Simulation summary

Compound	Space group	System	Functional	Remark	Result	experiment
ordered Cd0.5Zn0.5SiO3	No. 146	-	MACE-MPA-0 (machine-learned potential)	without LO-TO splitting	top optical phonon 749 cm⁻¹	-
GeBi2Sb2Te7	No. 164	-	r²SCAN	-	computed smallest direct gap 0.485 eV	-
ordered LuGa0.5Al0.5O3	No. 146	-	GGA-PBE	-	computed band gap 4.06 eV	-
Zr2Ti2NbN5	No. 71	-	MACE-MPA-0 (machine-learned potential)	-	volume 11.0 Å³ per atom	-
manganese thiochromite (MnCr2S4)	No. 12	uniaxial [010] strain of -1.2%	CHGNet 0.3.0 (machine-learned potential)	-	volume 17.5 Å³ per atom	unstrained MnCr2S4 (Fd-3m): volume = 18.45 Å³/atom (diffraction)
ordered MnS0.5Te0.5	No. 8	-	PET-OMat-S (machine-learned potential)	-	lowest optical phonon at the zone centre (negative if imaginary) 34.28 cm⁻¹	-
Na2LiSc3S6	No. 10	5 GPa	GGA-PBE	-	lattice constant a 6.284 Å; lattice constant b 3.717 Å; lattice constant c 8.998 Å; density 3.005 g/cm³; mean distance to the nearest neighbour 2.520 Å; shortest distance from Li to its first shell of neighbours 2.437 Å	-
BiSb3Se2Te4	-	sheet, -0.5% biaxial strain in its plane	GGA-PBE	-	energy relative to the unstrained cell 0.434 meV/atom; mean in-plane stress, positive in tension -0.414 N/m	-
aluminum nitride (AlN)	No. 216	ε_biax = -1.6% in the (001) plane	GGA-PBEsol	-	volume 10.3 Å³ per atom	unstrained AlN (P63mc): volume = 10.43 Å³/atom (diffraction)
BaPbSn2O6	No. 123	-	GGA-PBE	-	energy of formation -1.76 eV per atom	-
ordered PtNiGe0.5Si1.5	No. 6	uniaxial [001] strain of +3.6%, laterally clamped	GGA-PBE	-	mean distance to the nearest neighbour 2.391 Å; shortest distance from Ni to its first shell of neighbours 2.332 Å; longest distance from Ni to its first shell of neighbours 3.022 Å	-
SrHF	F-43m	+1.5% biaxial strain in the (001) plane, other dimensions held	GGA-PBEsol	without LO-TO splitting	top optical phonon 810 cm⁻¹	-
Hf2VTiSi4	No. 6	at the lattice parameters of Hf2ZrTiSi4	GGA-PBEsol	-	mean distance to the nearest neighbour 2.548 Å; mean distance from the V site to its 7 nearest neighbours 2.688 Å	-
rutile germanium oxide	No. 136	-	GW (G0W0@PBE)	-	computed band gap 3.05 eV	band gap = 4.68 eV (rutile)
lithium arsenide (Li3As)	No. 191	-	HSE06@PBE	-	computed smallest direct gap 1.787 eV	-
ordered W0.5Mo0.5S0.5Se1.5	No. 156	ε_biax = +1.5% in the (0001) plane	PBE+D3(BJ)	-	hole mass (harmonic mean over directions) 0.766 m_e; energy relative to the unstrained cell 6.142 meV/atom; mean in-plane stress, positive in tension 3.447 GPa	-
ordered YSc1.5In0.5N3	No. 8	-	GGA-PBEsol	-	computed smallest direct gap 0.837 eV	-
β-silicon nitride	-	-	GGA-PBE	-	hole mass (harmonic mean over directions) 1.043 m_e	-
BaSr2Ti3O9	No. 65	ε_biax = +1% in the (001) plane	rigid-ion Morse (force field)	-	volume 12.4 Å³ per atom	-
α-pentatantalum trisilicide	-	-	PET-OMat-S (machine-learned potential)	-	energy of formation -0.61 eV per atom	formation enthalpy = -76 kcal/mol (298 K)
HfZrGe2O8	Pm	-	GGA-PBEsol	-	mean electron mass 0.74 electron masses	-
ordered Sr0.5Ca0.5Zr0.5Ti0.5O3	No. 82	-	rigid-ion Morse (force field)	-	volume 12.7 Å³ per atom	-
WZ aluminum arsenide	-	-	LDA	-	bulk modulus 74 GPa	AlAs (zincblende, F-43m): bulk modulus = 77 GPa
monoclinic GaAlO3	-	ε_biax = -3% in the (001) plane, all other strains zero	PBE0@PBE	-	computed band gap 6.43 eV	GaAlO3 (alloy, R-3c): band gap = 6.45 eV (film, XPS energy-loss onset)
scandium tantalate (ScTaO4)	No. 36	15 GPa	GGA-PBEsol	-	longest distance from O to its first shell of neighbours 2.155 Å; change in volume -11.21 %	-
VTaC2	P-6	-	GGA-PBE	doubtful: the average over energy may be far from the value at the Fermi level itself, and can even change the other way	density of states within about 0.4 eV of the Fermi level 0.526 states/eV per atom	-
AlPb2BiO6	No. 225	-	LAK	doubtful: the gap is so narrow that the bands may be inverted	hole mass (harmonic mean over directions) 1.443 m_e	-
berlinite (aluminum orthophosphate)	No. 152	ε_biax = -2.4% in the (11-20) plane	r²SCAN	-	volume 12.5 Å³ per atom	unstrained AlPO4 (P3121): volume = 12.86 Å³/atom (diffraction)
tetragonal barium titanium oxide	No. 99	+3.6% [110]/[001] shear strain	PBE0	doubtful: the cells may differ in a second way, such as a distortion that only some of them made, so their differences needn't come from the stated change	computed band gap 4.31 eV	unstrained BaTiO3 (tetragonal, P4mm): band gap = 3.2 eV
SnTaGe2	No. 156	-	PET-OMAD-S (machine-learned potential)	-	lowest optical phonon at the zone centre (negative if imaginary) 21.10 cm⁻¹	-
ordered Si0.5Ge0.5	No. 53	+3% [100]/[010] shear strain	GGA-PBE	doubtful: the k-points may have missed a band edge, or a crossing of bands	computed band gap 0.39 eV	Si0.5Ge0.5 (alloy, amorphous): optical gap = 1.45 eV (film, hydrogenated a-Si,Ge:H, about 50 at.% Ge, glow discharge, Tauc plot)
lanthanum yttrium sulfide (LaYS3)	No. 156	uniaxial [0001] strain of +3.6%, laterally clamped	GGA-PBE	-	lowest optical phonon at the zone centre (negative if imaginary) 71.95 cm⁻¹; mean electronic relative permittivity 6.750	-